Simulation summary

Formula, Symmetry, Case, Functional, Calculated band gap [eV], experiment
ZrWMo2N4, "P2/m, #10", uniaxial strain ε = +3% along [010], LAK, 0.00, -
Cs3La3Si2Br4, "Cc, #9", fixed Cs3La3Si2I4 cell, HSE06@PBE, 1.13, -
Co3Ni2Si10, C2/m, "+2.4% biaxial strain in the (001) plane, other dimensions held", DFT-PBE, 0.00, -
La2O2Se, P-3m1, -, DFT-PBEsol, 2.31, -
KH2PO3Te, "Cm, #8", uniaxial strain ε = +1.2% along [010], HSE06@PBE, 4.07, -
cadmium metastannate, "C2/m, #12", "(100) biaxial strain, ε = -0.8%", DFT (LDA), 0.61, unstrained CdSnO3 (perovskite): band gap = 3.0 eV
TaNbO5, "P2_1/m, #11", "(001) biaxial strain, ε = +3.6%", RPBE, 1.52, -
TaNbSe5, "Pmm2, #25", -, HSE06@PBE, 1.44, -
Ge3N4, P31c, +1% biaxial strain in the (0001) plane, HSE06@PBE, 3.73, -
MgZnO2, "Pmn2_1, #31", -, PBE0@PBE, 4.29, "MgZnO2 (alloy, P63mc): band gap = 4.5 eV (film)"
Cd3Zn3SSe5, "P3m1, #156", -, DFT-HSE06, 1.90, -
HfMoN2, P4/nmm, -, TPSS, 0.00, -